At the r2SCAN+rVV10 level, CsBi2CuSe4 [Cmc21] shows a volume of 29 Å³ per atom.
According to r2SCAN+rVV10, Ca3Mg5F16 [P2/c, monoclinic] has a volume of 12 Å³ per atom.
At the DFT (r2SCAN) level, CuTi8Sn7F48 [P4/mmm, tetragonal] shows a volume of 19 Å³ per atom.
At the DFT (r2SCAN) level, Ta26C27 [Fm-3m, cubic] shows a volume of 11 Å³ per atom.
At the DFT (r2SCAN) level, RbAlP2 [P212121, orthorhombic] shows a volume of 26 Å³ per atom.
At the DFT (r2SCAN) level, ScTi4N4 [P2/c, monoclinic] shows a volume of 11 Å³ per atom.
At the r2SCAN+rVV10 level, NaBi2 [P4/nmm, tetragonal] shows a volume of 37 Å³ per atom.
At the r2SCAN+rVV10 level, La3AlO6 [Cmc21, orthorhombic] shows a volume of 15 Å³ per atom.
According to DFT-PBEsol, Na2Mg2Zr8In3N4 [P3m1, trigonal] has a volume of 19 Å³ per atom.
According to DFT-PBEsol, Hf8CdAl2PbN5 [P3m1] has a volume of 15 Å³ per atom.
At the DFT-PBEsol level, K2Pt8P [Amm2] shows a volume of 18 Å³ per atom.
According to HSE06+D3, Hg2SO3F4 [P21/c, monoclinic] has a volume of 14 Å³ per atom.
According to DFT (r2SCAN), WCoSi [Pnma] has a volume of 12 Å³ per atom.
As measured, Zr3Ni3Sb4 (I-43d) has a volume of 18.60 Å³/atom (295 K, diffraction). At the DFT (r2SCAN) level, Zr3Ni3Sb4 [I-43d, cubic] shows a volume of 19 Å³ per atom.
At the r2SCAN+rVV10 level, ZnTiN2 [Pmc21, orthorhombic] shows a volume of 12 Å³ per atom.
At the DFT (r2SCAN) level, Ti2(CN2)N2 [Immm] shows a volume of 12 Å³ per atom.
According to DFT (r2SCAN), BaBeH2F2 [Pnma] has a volume of 13 Å³ per atom.
According to r2SCAN+rVV10, Li3TlTiSe4 [Pnma, orthorhombic] has a volume of 26 Å³ per atom.
At the DFT-PBEsol level, Ca3Y2Hf7Al2Te5 [I4/mmm, tetragonal] shows a volume of 25 Å³ per atom.
At the PBE0 level, Cs2Rb3Sr2Ta2O8F3 [C2/m, monoclinic] shows a volume of 25 Å³ per atom.
In the lab, LuSe (Fm-3m) shows a volume of 21.67 Å³/atom (diffraction). According to DFT (r2SCAN), LuSe [R3m, rhombohedral] has a volume of 22 Å³ per atom.
At the DFT (r2SCAN) level, Ru3Ta7O20 [Cmmm, orthorhombic] shows a volume of 12 Å³ per atom.
According to r2SCAN+rVV10, RbNaNi2Rh2AlSi3 [P4mm, tetragonal] has a volume of 18 Å³ per atom.
At the DFT (r2SCAN) level, RbAgZrSeS2 [Cmcm] shows a volume of 25 Å³ per atom.